Simulation summary

Cu2InS4Si in I-42m, no. 121 / rev-vdW-DF2 / average DOS within approximately ±0.2 eV of the Fermi level: 0.247 states/eV per atom
Mo2NiRu3 in P3m1, no. 156, [11-20], [1-100] shear strain component = +2.25% / PBEsol / average DOS within approximately ±0.2 eV of the Fermi level: 1.046 states/eV per atom / strain energy: 1.959 meV atom⁻¹ / τ: 2.138 GPa
MnAl in Pm-3m, +1.6% biaxial strain in the (110) plane, other dimensions held / rSCAN / average DOS within approximately ±0.2 eV of the Fermi level: 0.468 states/eV per atom / average Fermi velocity: 5.664 10⁵ m/s / spin polarization near the Fermi level: -53.85 % / largest local spin magnetic moment μ_spin: 3.560 μB [measured: unstrained MnAl (τ, P4/mmm): ordered moment = 1.94 μB (for Mn)]
Ga2Mg in Fd-3m, no. 227 / r2SCAN / average DOS within approximately ±0.2 eV of the Fermi level: 0.334 states/eV per atom
AlCa3In2 in P4/mmm, no. 123 / BEEF-vdW / average DOS within approximately ±0.2 eV of the Fermi level: 0.506 states/eV per atom
Ni3Sc2Y in P4/mmm, no. 123, constrained to the YSc2Pd3 lattice / r2SCAN+rVV10 / average DOS within approximately ±0.2 eV of the Fermi level: 0.726 states/eV per atom
LuZn in Pm-3m, no. 221, constrained to the ZrZn lattice / PBEsol / average DOS within approximately ±0.2 eV of the Fermi level: 0.942 states/eV per atom / average Fermi velocity: 3.365 10⁵ m/s / direction-averaged Drude plasma frequency: 4.746 eV / ρ_0λ averaged over transport directions: 9.662 10⁻¹⁶ Ω m²
InPt3Sb in P-6m2, no. 187, constrained to the Ni3InSb lattice / r2SCAN / average DOS within approximately ±0.2 eV of the Fermi level: 0.288 states/eV per atom
Al5In in Pmmm, no. 47, constrained to the AgAl5 lattice / PBEsol / average DOS within approximately ±0.2 eV of the Fermi level: 0.382 states/eV per atom
AlC2Nb4Ti in P-6m2, no. 187 / WC / average DOS within approximately ±0.2 eV of the Fermi level: 0.812 states/eV per atom
Al3Au4 in I4/mmm, no. 139, [110], [001] shear strain component = +1.8% / PBEsol / average DOS within approximately ±0.2 eV of the Fermi level: 0.152 states/eV per atom / strain energy: 0.754 meV atom⁻¹ / τ: 0.839 GPa
CoNb2 in I4/mcm, no. 140 / BLYP / average DOS within approximately ±0.2 eV of the Fermi level: 0.987 states/eV per atom
PbSi7 in Cm / GFN1-xTB (tight binding) / average DOS within approximately ±0.2 eV of the Fermi level: 0.140 states/eV per atom
CSi4 in Imma, no. 74 / r2SCAN / average DOS within approximately ±0.2 eV of the Fermi level: 0.105 states/eV per atom
CoGe2Ir in Pmn21, no. 31, uniaxially strained by +1% along [010] / r2SCAN+SOC / average DOS within approximately ±0.2 eV of the Fermi level: 0.701 states/eV per atom
InIr2Ti in Fm-3m, no. 225 / GAM / average DOS within approximately ±0.2 eV of the Fermi level: 1.244 states/eV per atom / average Fermi velocity: 2.040 10⁵ m/s
BaNi in P63/mmc, no. 194 / HSE03 / average DOS within approximately ±0.2 eV of the Fermi level: 0.349 states/eV per atom
FeAl in Imma, at 4 GPa / LDA (remark: doubtful: the cells may differ in a second way, such as a distortion that only some of them made, so their differences needn't come from the stated change) / average DOS within approximately ±0.2 eV of the Fermi level: 0.850 states/eV per atom / average Fermi velocity: 2.894 10⁵ m/s / spin polarization near the Fermi level: -43.29 % / largest local spin magnetic moment μ_spin: 1.945 μB [measured: FeAl (Pm-3m) at ambient pressure: ordered moment = 0 μB (for Fe)]
As2B3In2Sb3 in Imm2, no. 44 / r2SCAN+SOC / average DOS within approximately ±0.2 eV of the Fermi level: 0.125 states/eV per atom
CaIn2Ge2 in P-3m1 / PBEsol / average DOS within approximately ±0.2 eV of the Fermi level: 0.149 states/eV per atom / G_H: 27.56 GPa / Hill-averaged Young's modulus: 69.81 GPa / elastic stiffness coefficient c11: 97.80 GPa / elastic stiffness coefficient c12: 38.10 GPa / elastic stiffness coefficient c13: 28.69 GPa
RhTa5 in P4/mmm, no. 123, -2% isotropic strain within the (001) plane / PBEsol / average DOS within approximately ±0.2 eV of the Fermi level: 0.786 states/eV per atom / mean biaxial stress (tension positive): -6.217 GPa
GaPd2Zr in Fm-3m, no. 225 / MS-B86bl / average DOS within approximately ±0.2 eV of the Fermi level: 0.644 states/eV per atom / average Fermi velocity: 4.091 10⁵ m/s
Ga2NbTa2 in P4/mbm, no. 127, constrained to the Ta2NbSi2 lattice / PBEsol / average DOS within approximately ±0.2 eV of the Fermi level: 0.344 states/eV per atom
CdPbSnTe3 in P3m1, no. 156 / r2SCAN / average DOS within approximately ±0.2 eV of the Fermi level: 0.024 states/eV per atom